Computed values

crystal & space group & system & functional & theoretical direct band gap [eV] & observed \\
\hline
Cd$_3$ZnSe$_4$ & Pm & at 2 GPa & HSE06@PBE & 1.661 & - \\
CaMgGe & F$\bar{4}$3m & -1% biaxial strain in the (111) plane & HSE06@PBE & 1.725 & - \\
cubic zirconium oxide & - & - & GGA-PBE & 3.747 & ZrO2 (monoclinic, P21/c): smallest direct gap 5.3 eV (electron energy loss spectroscopy) \\
CaB2SnO6 & R-3 & at 16 GPa & AM05 & 4.708 & - \\
Cd8SSe7 & Pm & +1.5% shear strain between [100] and [010] & GGA-PBE & 0.748 & - \\
GeSiO$_4$ & Cmmm & +4.5% shear strain between [001] and [010] & HSE06@PBE & 4.595 & - \\
Ge2As2Te5 & P-3m1 & - & r²SCAN & 0.350 & - \\
Zn$_4$SeTe$_3$ & P4mm & - & GGA-PBE & 0.581 & - \\
CdI2-type magnesium dibromide & - & - & PBE+D3(BJ) & 4.370 & band gap 8.2 eV \\
VAsO$_5$ (vanadium(V) oxide arsenate) & P$\bar{1}$ & +1% biaxial strain in the (001) plane & PBE+D3(BJ) & 1.372 & - \\
MgCdS$_2$ & R3m & +1% biaxial strain in the (0001) plane & HSE06@PBE & 2.876 & - \\
beta-Si3N4 & P63/m & +2.25% shear strain between [11-20] and [1-100] & GLLB-SC & 7.236 & unstrained Si3N4 (Fd-3m): band gap 4.85 eV (powder, soft X-ray emission and absorption) \\
NaLiNb$_2$O$_6$ & R3 & at 3 GPa & PBE0@PBE & 5.842 & - \\
AsTaO4 & Pmn21 & - & PBE0@PBE & 4.187 & - \\
rock-salt barium sulphide & Fm$\bar{3}$m & -2% uniaxial strain along [001] & HSE06 & 3.199 & unstrained BaS (NaCl structure, Fm-3m): smallest direct gap 3.94 eV (2 K, at X) \\
WMo$_3$S$_3$Te$_5$ & Pm & at 2 GPa & PBE0@PBE & 2.103 & - \\